DFT results

Task: estimate the GGA-PBEsol result for Ti₂VSi₂ (P4/mbm).
Answer: V/N 14.2 Å³/atom

Task: estimate the r²SCAN result for MoNb₅N₆ (P-62m).
Answer: theoretical bandgap energy 0.00 eV

Q: What does HSE give for AgNi₂Ga (P4/mmm) (remark: doubtful)?
A: The mean Fermi speed is 5.298 10⁵ m/s.

Task: estimate the r²SCAN result for In₄AlAs₂Sb₃ (Cm) (remark: doubtful: the gap is so narrow that the bands may be inverted).
Answer: reciprocal of the direction-averaged inverse hole effective mass 0.050 m_e

Task: estimate the MEAM (force field) result for Cu3Au-type VPt₃.
Answer: lowest zone-center optical phonon frequency (negative if imaginary) 124.7 cm^-1

Q: What does GGA-PBEsol give for Y₃RuAu₂ (P4/mmm) (remark: without LO-TO splitting)?
A: The highest optical phonon frequency at Γ is 203 cm^-1.

Q: What does HSE give for BaSrCa2Zn2Te6 (Amm2)?
A: The formation energy is -1.44 eV/atom.

Task: estimate the LDA result for Al2ScPd2 (C2/m) (on the lattice of Mg2ScPd2).
Answer: DOS near E_F (about ±0.2 eV) 0.333 states/eV per atom

Q: What does GGA-PBEsol give for SrMg₂P₂O₈ (R-3) (remark: doubtful)?
A: The reciprocal of the direction-averaged inverse hole effective mass is 2.304 m_e.

Task: estimate the PET-MAD-S 1.6 (machine-learned potential) result for AgSbSn (I4mm).
Answer: V/N 24.3 Å³/atom

Q: What does GGA-PBEsol give for Ru2Pt3Ag (P4/mmm) (on the lattice of Ru2Ni3Ag)?
A: The theoretical bandgap energy is 0.00 eV.

Task: estimate the GFN1-xTB (tight binding) result for PbGe₇ (Pmm2).
Answer: lowest zone-center optical phonon frequency (negative if imaginary) 31.66 cm^-1

Q: What does r²SCAN+SOC give for scheelite LaNbO₄ (+1.6% biaxial strain in the (001) plane)?
A: The V/N is 14.4 Å³/atom.
When unstrained LaNbO4 (C2/c) is measured, the volume is 13.85 Å³/atom (diffraction).

Q: What does GGA-PBEsol give for NaLi₂Bi (R3m)?
A: The V/N is 25.6 Å³/atom.

Task: estimate the PET-OMAD-S (machine-learned potential) result for Li₂SiSSe₂ (Cmc2₁).
Answer: lowest zone-center optical phonon frequency (negative if imaginary) 30.72 cm^-1

Task: estimate the r²SCAN+rVV10 result for Sc₄TiVNi₆ (C2/m) (at 10 GPa).
Answer: V/N 13.7 Å³/atom

Task: estimate the MACE-MPA-0+D3(BJ) (machine-learned potential) result for AlAsSnSe (P3m1).
Answer: bulk modulus K 22 GPa

Task: estimate the GGA-PBEsol result for SrZrP₂O₈ (C2/m).
Answer: lowest zone-center optical phonon frequency (negative if imaginary) -41.54 cm^-1, average ε_∞ 3.111 and directionally averaged long-wavelength refractive index 1.764

Q: What does PET-OMAD-S (machine-learned potential) give for rock-salt AgBr (Fm-3m)?
A: The V/N is 22.9 Å³/atom.
Experiment gives it a volume of 24.04 Å³/atom (diffraction).

Q: What does SevenNet-0+D3(BJ) (machine-learned potential) give for Sr₃PbSe₄ (P4/mmm) (+1% biaxial strain in the (001) plane)?
A: The E(ε) − E(0) is 1.981 meV atom⁻¹ and the average of the two in-plane principal stresses (tension taken as positive) is 1.034 GPa.

Q: What does GGA-PBEsol give for MoTa₂VC₃ (R3m)?
A: The elastic constant C33 is 473.6 GPa, the elastic constant C44 is 75.16 GPa, the Poisson's ratio from the Hill-averaged bulk and shear moduli is 0.316, the polycrystalline longitudinal sound velocity is 6.278 km s⁻¹, the polycrystalline shear wave velocity is 3.259 km s⁻¹ and the elastic Debye temperature θ_D is 485.1 K.

Task: estimate the r²SCAN+D3(BJ)-ATM result for Zr₂SSe₂Te (Cm) (-1.5% uniaxial strain along [010]).
Answer: V/N 26.7 Å³/atom

Q: What does r²SCAN give for Sc₃Hf₂AlRh₆ (Immm)?
A: The V/N is 16.3 Å³/atom.

Q: What does GGA-PBEsol give for zircon-type ScVO₄?
A: The V/N is 11.7 Å³/atom.
When it is measured, the volume is 11.72 Å³/atom (diffraction).